We ran DFT (LDA) on Sc2InN3 (space group No. 139) (under biaxial strain of +0.75% in the (001) plane) and found that its calculated Eg (direct) is 0.462 eV.
When TiMo3 (space group No. 123) is calculated with DFT-PBEsol, the lowest optical phonon frequency at Γ (imaginary shown as negative) is 187.3 1/cm, the basal-plane resistivity due to electron-phonon scattering at room temperature is 6.966 μΩ·cm, the c-axis electron-phonon resistivity at room temperature is 6.753 μΩ·cm, the e-ph coupling constant is 0.376 and the electronic mean free path at room temperature is 10.05 nm.
When 3R-CuAlO2 ((0001) plane strained biaxially by +1%, remaining dimensions unchanged) is calculated with DFT-PBEsol, the average nearest-neighbor distance is 1.874 angstrom, the d_min(Cu–first shell) is 1.859 angstrom and the maximum first-shell bond length around copper is 1.859 angstrom.
When ordered TlBiTe1.5Se0.5 (space group No. 8) is calculated with DFT-PBEsol, the bulk modulus is 36 GPa.
In experiments on unstrained AlAs (F-43m), the thermal conductivity is 84 W/(m K) (bulk, approximate value). When zinc-blende AlAs (space group No. 216) (-1.2% strain applied along the [110] axis) is calculated with PET-OMAD-S (machine-learned potential), the mean κ_lat (T = 300 K) is 63.90 W m-1 K-1 and the average lattice thermal conductivity of the isotopically pure crystal at room temperature is 63.90 W m-1 K-1.
We ran DFT-r2SCAN on Cs2AgSbCl6 double perovskite (space group Fm-3m) (+3.6% biaxial strain in the (111) plane, other dimensions held) and found that its me* is 0.36 m_e.
In the lab, Al2Cu (I4/mcm) at ambient pressure shows a bulk modulus of 117 GPa (powder, equation of state fit). When theta-Al2Cu (space group No. 140) (1.5 GPa) is calculated with DFT-PBEsol, the bulk modulus is 115 GPa.
When CrPb2 (space group No. 180) is calculated with SevenNet-l3i5 (machine-learned potential), the atomic volume is 26.0 Å³/atom.
Measurements on HfN (Fm-3m) find a volume of 11.53 Å³/atom (diffraction). When rock-salt HfN (space group Fm-3m) is calculated with DFT-PBEsol, the atomic volume is 11.4 Å³/atom.
When TaWSi (space group No. 156) is calculated with PET-MAD-S 1.6 (machine-learned potential) (remark: without LO-TO splitting), the highest Γ-point phonon frequency is 403 1/cm.
We ran DFT-PBEsol on Sc2Co (space group No. 140) and found that its density of states within about 0.2 eV of the Fermi energy is 1.223 states/eV per atom, its orientationally averaged unscreened plasma frequency is 3.117 eV, its basal-plane Drude plasma energy ħω_p is 3.377 eV, its Drude ħω_p (c-axis component) is 2.520 eV, its (ρλ)_avg over directions is 13.11 10⁻¹⁶ Ω m² and its (ρλ)_ab is 11.17 10⁻¹⁶ Ω m².
We ran DFT-PBEsol on BaAgTeF (space group P4/nmm) (remark: without LO-TO splitting) and found that its highest Γ-point phonon frequency is 238 1/cm.
When ordered Mg0.5Zn0.5Se (space group No. 166) ([11-20], [0001] shear strain component = +2.25%) is calculated with DFT-r2SCAN (remark: doubtful), the hole effective mass (harmonic mean over directions) is 0.543 m_e.
We ran DFT-PBEsol on rock-salt TaC (remark: doubtful) and found that its density of states within about 0.4 eV of the Fermi energy is 0.301 states/eV per atom.
Experimentally, LiI (Fm-3m) has a volume of 27.00 Å³/atom (diffraction). We ran vdW-DF-cx on cubic LiI and found that its atomic volume is 26.9 Å³/atom.
When TaB2 (P6/mmm) is measured, the bulk modulus is 336.3 GPa (AlB2-type hexagonal, powder, equation of state from high-pressure X-ray diffraction). When AlB2-type TaB2 (space group P6/mmm) is calculated with DFT-PBEsol, the bulk modulus is 320 GPa.
When ordered Ta0.25Nb0.75 (space group No. 123) is calculated with DFT-PBEsol, the atomic volume is 17.6 Å³/atom.
Measurements on Sn (Fd-3m) find a volume of 34.19 Å³/atom (diffraction). We ran DFT-PBEsol on gray tin (Sn) and found that its atomic volume is 34.9 Å³/atom.
When NbV2B6 (space group No. 166) is calculated with DFT-PBEsol, the atomic volume is 8.2 Å³/atom.
When ordered Ga0.25Al0.75N (space group No. 156) is calculated with PET-MAD-S 1.6 (machine-learned potential), the mean κ_lat (T = 300 K) is 140.3 W m-1 K-1, the κph(300 K) perpendicular to the c axis is 172.2 W m-1 K-1, the lattice thermal conductivity in the c direction at room temperature is 76.52 W m-1 K-1 and the average lattice thermal conductivity of the isotopically pure crystal at room temperature is 145.5 W m-1 K-1.
When InAl2PAs2 (space group No. 156) (-2.25% strain applied along the [1-100] axis) is calculated with DFT-PBEsol, the average strain perpendicular to the loading direction is 0.620 %.
Measurements on TiN (Fm-3m) at ambient pressure find a shear modulus of 176.2 GPa, a Young's modulus of 440 GPa and a Poisson's ratio of 0.22. Measurements on TiN (cubic, Fm-3m) at ambient pressure find a C11 of 625 GPa, a C12 of 165 GPa and a C44 of 163 GPa. We ran PET-OMAD-S (machine-learned potential) on rock-salt TiN (7.5 GPa) and found that its G_VRH is 169.6 GPa, its E_Hill is 426.3 GPa, its elastic stiffness constant C11 is 643.7 GPa, its elastic stiffness constant C12 is 116.7 GPa, its elastic stiffness constant C44 is 125.3 GPa and its polycrystalline Poisson's ratio ν (Hill average) is 0.257.
We ran GFN1-xTB (tight binding) on zinc-blende Si0.5Ge0.5 (0.5 GPa) and found that its atomic volume is 23.0 Å³/atom.
When KCl (Fm-3m) is measured, the optical gap is 7.8 eV (lowest absorption peak). We ran GW (G0W0 from PBE) on B1 KCl and found that its calculated band gap is 8.07 eV.
We ran PET-OMat-S (machine-learned potential) on cubic perovskite CsCdF3 (space group Pm-3m) (+1% biaxial strain in the (001) plane) and found that its atomic volume is 19.2 Å³/atom.
Experiment gives NiAl (Pm-3m) a volume of 11.96 Å³/atom (diffraction). We ran EAM (force field) on CsCl-type NiAl and found that its atomic volume is 13.3 Å³/atom.
We ran DFT-PBEsol on ordered CaTe0.5S0.5 (space group No. 123) and found that its hole effective mass (harmonic mean over directions) is 0.330 m_e, its G_VRH is 30.99 GPa, its E_Hill is 76.43 GPa, its maximum zone-centre vibrational frequency of the computational cell is 239.8 1/cm, its alloy formation enthalpy from the Fm-3m parent compounds CaS and CaTe is 115.5 meV per atom and its polycrystalline Poisson's ratio ν (Hill average) is 0.233.
When niningerite (MgS) (+3% strain applied along the [110] axis) is calculated with SevenNet-0 (machine-learned potential), the ΔE vs. the undeformed cell is 4.428 meV per atom and the σ_uniaxial (tensile > 0) is 2.633 GPa.
We ran DFT-PBEsol on fcc Ca (space group No. 225) (under biaxial strain of +1% in the (111) plane) (remark: doubtful) and found that its orientationally averaged unscreened plasma frequency is 4.033 eV and its basal-plane Drude plasma energy ħω_p is 4.040 eV.
We ran r2SCAN+SOC on BaRh2 (space group Fd-3m) and found that its atomic volume is 20.2 Å³/atom.
In the lab, FeS2 (Pnnm) shows a volume of 13.61 Å³/atom (diffraction). We ran DFT-PBEsol on marcasite FeS2 and found that its atomic volume is 13.0 Å³/atom.
When LiCu3 (space group No. 221) is calculated with DFT-PBE (remark: doubtful: it includes the strain energy of another functional's geometry), the mixing enthalpy (reference states: Li and Cu, both in space group Fm-3m) is -12.15 meV per atom.